Calculated properties

When InBP$_2$ (P$\bar{4}$m2, #115) ((001) biaxial strain, ε = +2%) is calculated with LAK, the ΔE vs. the undeformed cell is 7.283 meV/atom and the half-trace of the in-plane stress tensor (compression negative) is 3.259 GPa.
When SiSn (I-4m2) is calculated with DFT (PBEsol), the DOS within ~0.2 eV of E$_F$ is 0.399 states/eV per atom and the average v$_F$ is 12.54 10⁵ m/s.
We ran DFT (PBE) on Ca$_3$AsPO$_8$ (R3m, #160) (+3% uniaxial deformation along [11$\bar{2}$0], cell otherwise fixed) and found that its average electron effective mass is 0.51 m0.
We ran DFT (PBEsol) on ordered GaP$_{0.4}$As$_{0.6}$ (R3m, #160) ((0001) biaxial strain, ε = -3%) and found that its average electron effective mass is 0.17 m0.
We ran DFT-LDA on ordered Sc$_{0.25}$In$_{0.5}$Ga$_{0.25}$N (C2/m, #12) (remark: doubtful) and found that its hole effective mass m$_h$* harmonically averaged over directions is 0.682 m0.
We ran PET-OMat-S (machine-learned potential) on Au2In3Sb (R3m) and found that its formation energy per atom is -0.2 eV/atom.
When Hf$_3$GeO$_8$ (P2/m, #10) is calculated with rev-vdW-DF2 (remark: doubtful: it includes the strain energy of another functional's geometry), the formation energy per atom is -3.2 eV/atom.
When HfSi$_3$C$_2$Ge$_2$ (P3m1, #156) is calculated with rev-vdW-DF2, the formation energy per atom is 0.1 eV/atom.
We ran PET-MAD-S 1.6 (machine-learned potential) on SrGa$_2$ (P6/mmm, #191) (-3% strain applied along the [1$\bar{1}$00] axis) and found that its lowest optical-branch frequency at the BZ center (negative for an imaginary mode) is 92.29 cm^-1.
We ran PET-OMat-S (machine-learned potential) on ordered Al$_{0.25}$In$_{0.75}$N (Cm, #8) and found that its volume is 15 Å³ per atom.
When antiperovskite Ca$_3$PbO (Pm$\bar{3}$m, #221) (-1% strain applied along the [110] axis) is calculated with PBEsol0, the calculated band gap is 0.3 eV.
We ran DFT (PBE) on hcp Hf (P6$_3$/mmc, #194) (remark: doubtful) and found that its volume is 23 Å³ per atom. Experimentally, it has a volume of 22.38 Å³/atom (diffraction).